Simulation summary

Task: estimate the SevenNet-l3i5+D3(BJ) (machine-learned potential) result for PbCd₄Te₅ (space group #160).
Answer: formation energy -0.31 eV/atom

Q: What does MACE-MPA-0 (machine-learned potential) give for CsNa₂SbSe₄ (space group #121)?
A: The lowest optical phonon at the zone centre (negative if imaginary) is 37.80 cm⁻¹.

Q: What does vdW-DF-C09 give for a 2D sheet of InSe (+0.8% uniaxial strain along a shortest lattice vector)?
A: The electron affinity is 4.38 eV.

Q: What does PBEsol give for K₅PdAgO₂ (space group #123) (+1% uniaxial strain along [001])?
A: The energy relative to the unstrained cell is 0.458 meV/atom and the uniaxial stress, positive in tension is 0.592 GPa.

Task: estimate the HISS result for AgAuCu₃In (space group #164) (P-3m1 order with 100% unlike pairs).
Answer: density of states within about 0.4 eV of the Fermi level 0.231 states/eV per atom

Task: estimate the MS0 result for Ca₄H₆BrCl (space group #12) (remark: doubtful).
Answer: mean electron effective mass 0.71 m_e

Q: What does mBEEF give for SrYMg₄Co₂ (space group #38) (remark: doubtful: a missing or small moment may come from starting with too little spin, or none)?
A: The density of states within about 0.2 eV of the Fermi level is 0.776 states/eV per atom.

Task: estimate the PBEsol result for Sr₂UCu₂S₅ (space group #12) (+2% uniaxial strain along [001]).
Answer: largest spin moment on one atom 1.736 μB, energy relative to the unstrained cell 2.168 meV/atom and uniaxial stress, positive in tension 1.673 GPa

Task: estimate the HISS result for Ba2FeCuO4 (space group C2/m) (at 4.5 GPa).
Answer: computed band gap 3.51 eV

Task: estimate the HSE06+D3(BJ) result for C₁₈H₁₈Cl₂N₂O₂ (space group #2).
Answer: computed band gap 3.86 eV

Q: What does HSE03 give for Pd₈Li (space group #139) (on the lattice of Pd8Cu)?
A: The density of states within about 0.2 eV of the Fermi level is 0.964 states/eV per atom.

Q: What does HSE06 give for LiCN (space group Pnma) (+1.2% shear strain between [001] and [010])?
A: The mean distance to the nearest neighbour is 1.463 Å, the shortest distance from Li to its first shell of neighbours is 2.052 Å and the longest distance from Li to its first shell of neighbours is 2.152 Å.

Experimentally, BiCrO3 (monoclinic distorted perovskite, C2/c) has an ordered moment of 2.55 μB (powder, for Cr, neutron diffraction).
Q: What does HSE06 give for BiCrO₃ (space group #161) (remark: not the ground state)?
A: The largest spin moment on one atom is 2.847 μB.

Task: estimate the B3LYP result for CdHg₃MgSe₅ (space group #44) (at 4.5 GPa).
Answer: reflectance at 589 nm 24.54 %, refractive index at 589 nm 2.881 and extinction coefficient at 193 nm 1.503

Task: estimate the PET-MAD-S 1.6 (machine-learned potential) result for BaAgF₆ (space group #166).
Answer: formation energy -2.25 eV/atom

Task: estimate the rev-vdW-DF2 result for MgTe (space group R-3m).
Answer: bulk modulus 19 GPa